Cr2V4O13 (P21/c): calculated and measured properties

### Volume
| source | value | notes |
|---|---|---|
| r2SCAN+U | 14.41 Å³/atom | calculated |
| measured | 14.33 Å³/atom | 298 K, diffraction |